## Ba₂ScTaO₆ (space group Amm2)
hybrid DFT (HSE06) results
computed widest DOS gap near the Fermi level E_F: 2.915 eV
computed gap between the highest occupied and lowest unoccupied levels: 2.915 eV
experimental value: Ba2ScTaO6 (Fm-3m): band gap = 4.66 eV (powder, diffuse reflectance)

## Ba2CaSeO6 (space group Fm-3m), Sb substituting for Ca, 1 in 4
SCAN+rVV10 results
remark: doubtful: the moment doesn't fit the electron count, so bands are partly filled on this k-mesh
computed widest DOS gap near the Fermi level E_F: 1.265 eV
computed gap between the highest occupied and lowest unoccupied levels: 0.000 eV

## Ga₆AlAs₅Sb₂ (space group P1), silicon at the antimony position (next to 3 Al and 1 Ga), 1 in every 6 substituted
hybrid DFT (HSE06) results
computed widest DOS gap near the Fermi level E_F: 0.373 eV
computed gap between the highest occupied and lowest unoccupied levels: 0.000 eV

## Cu₂CdGeS₃Te (space group Cm), lead at the copper position, 1 in every 8 substituted
hybrid DFT (HSE06) results
computed widest DOS gap near the Fermi level E_F: 1.095 eV
computed gap between the highest occupied and lowest unoccupied levels: 0.000 eV

## Ag₃InTiSe₄ (space group P4̄3m)
LAK results
computed widest DOS gap near the Fermi level E_F: 1.586 eV
computed gap between the highest occupied and lowest unoccupied levels: 1.586 eV

## Ba₃Hf₂ZrO₉ (space group P3̄m1), chlorine at the oxygen position (next to 1 Hf and 1 Zr), 1 in every 18 substituted
mBEEF results
computed widest DOS gap near the Fermi level E_F: 3.733 eV
computed gap between the highest occupied and lowest unoccupied levels: 0.000 eV

## Mg2SiO4 (space group P-3m1), Cu substituting for Mg (site 2 of 2), 1 in 12
DFT (r2SCAN) results
remark: doubtful
computed widest DOS gap near the Fermi level E_F: 2.890 eV
experimental value: undoped Mg2SiO4 (forsterite, Pnma): optical gap = 7.5 eV (single crystal, onset of absorption, possibly excitonic, band gap may be higher, optical transmission)

## K₂ScBiTe₄ (space group P2/m), chlorine at the tellurium position (next to 2 Bi, 3 K and 1 Sc), 1 in every 16 substituted
DFT-LDA results
computed widest DOS gap near the Fermi level E_F: 1.188 eV
computed gap between the highest occupied and lowest unoccupied levels: 0.000 eV

## MgAc₂O₄ (space group I4/mmm), nitrogen at the oxygen position (next to 2 Mg), 1 in every 20 substituted
HISS results
computed widest DOS gap near the Fermi level E_F: 3.325 eV
computed gap between the highest occupied and lowest unoccupied levels: 3.325 eV
total magnetic moment per cell: 1 μ_B
maximum spin magnetic moment on a single atom: 0.693 μ_B

## Cu2MnGeS4 (space group Pmn21), neutral H interstitial, 32-atom cell
r2SCAN0 results
computed widest DOS gap near the Fermi level E_F: 2.434 eV
computed gap between the highest occupied and lowest unoccupied levels: 2.434 eV
total magnetic moment per cell: 19 μ_B
maximum spin magnetic moment on a single atom: 4.502 μ_B
experimental value: undoped Cu2MnGeS4 (Pmn21): band gap = 2.21 eV

## Sn₅S₆Se₄ (space group P3̄m1), neutral sulfur vacancy (site 1 of 3), 45-atom supercell
HSE06+D3(BJ) results
computed widest DOS gap near the Fermi level E_F: 1.252 eV
computed gap between the highest occupied and lowest unoccupied levels: 1.252 eV
experimental value: undoped SnS1.2Se0.8 (alloy, P-3m1): optical gap = 1.71 eV (300 K, piezoreflectance)

## TaO2 (space group I41/a), V substituting for Ta, 1 in 8
hybrid DFT (HSE06) results
remark: doubtful: the moment doesn't fit the electron count, so bands are partly filled on this k-mesh
computed widest DOS gap near the Fermi level E_F: 2.319 eV
computed gap between the highest occupied and lowest unoccupied levels: 0.000 eV
total magnetic moment per cell: 2.75 μ_B
maximum spin magnetic moment on a single atom: 2.534 μ_B
experimental value: TaO2 (P42/mnm): band gap = 0.3 eV (film, spectroscopic ellipsometry)

## ZrPtS₃Se (space group P3m1), neutral platinum vacancy, 24-atom supercell
HSE06+D3 results
computed widest DOS gap near the Fermi level E_F: 0.776 eV
computed gap between the highest occupied and lowest unoccupied levels: 0.776 eV

## AlH3 (space group Cmcm), neutral Al vacancy (site 1 of 2), 72-atom cell
DFT (PBEsol) results
computed widest DOS gap near the Fermi level E_F: 2.506 eV
computed gap between the highest occupied and lowest unoccupied levels: 0.000 eV
experimental value: undoped AlH3 (R-3c): optical gap = 3.72 eV (powder, UV-vis diffuse reflectance absorption edge)

## GaAlSb₂ (space group I4̄2d)
DFT (r2SCAN) results
computed widest DOS gap near the Fermi level E_F: 1.095 eV
computed gap between the highest occupied and lowest unoccupied levels: 1.095 eV

## Sr₂CuCrO₃S (space group P4/nmm)
HSEsol results
computed widest DOS gap near the Fermi level E_F: 2.462 eV
computed gap between the highest occupied and lowest unoccupied levels: 2.462 eV
maximum spin magnetic moment on a single atom: 2.481 μ_B

## chalcopyrite CuAlSe₂ (space group I4̄2d), arsenic at the copper position, 25% As-doped
DSH results
computed widest DOS gap near the Fermi level E_F: 1.694 eV
computed gap between the highest occupied and lowest unoccupied levels: 1.694 eV
experimental value: undoped CuAlSe2 (I-42d): band gap = 2.67 eV (direct)

## Mg₃Nb₆O₁₁ (space group P3̄m1), cobalt at the niobium position, 1 in every 12 substituted
hybrid DFT (HSE06) results
computed widest DOS gap near the Fermi level E_F: 0.775 eV
computed gap between the highest occupied and lowest unoccupied levels: 0.775 eV
total magnetic moment per cell: 2 μ_B
maximum spin magnetic moment on a single atom: 2.214 μ_B

## Li₂NbVSe₄ (space group P6̄m2)
hybrid DFT (HSE06) results
computed widest DOS gap near the Fermi level E_F: 0.475 eV
computed gap between the highest occupied and lowest unoccupied levels: 0.475 eV

## MgMnO2 (space group P21/m), neutral O interstitial, 32-atom cell
DFT (r2SCAN) results
computed widest DOS gap near the Fermi level E_F: 2.130 eV
computed gap between the highest occupied and lowest unoccupied levels: 2.130 eV

## CsCd₄P₃ (space group P4/mmm), tin at the phosphorus position (4-fold site), 1 in every 12 substituted
DFT (r2SCAN) results
remark: doubtful
computed widest DOS gap near the Fermi level E_F: 0.477 eV

## 1T-PtS2 (space group P-3m1)
hybrid DFT (HSE06) results
computed widest DOS gap near the Fermi level E_F: 1.201 eV
computed gap between the highest occupied and lowest unoccupied levels: 1.201 eV
experimental value: band gap = 0.95 eV (layer-type structure)

## chalcopyrite CuGaSe₂, rhenium at the copper position, 1 in every 8 substituted
DD-RSH-CAM results
computed widest DOS gap near the Fermi level E_F: 0.760 eV
computed gap between the highest occupied and lowest unoccupied levels: 0.000 eV
experimental value: undoped CuGaSe2 (I-42d): band gap = 1.6 eV

## CrPS₃Te, zinc at the chromium position in a sheet, 1 in every 6 substituted
HISS results
computed widest DOS gap near the Fermi level E_F: 1.861 eV
computed gap between the highest occupied and lowest unoccupied levels: 0.505 eV
total magnetic moment per cell: 14 μ_B
maximum spin magnetic moment on a single atom: 3.095 μ_B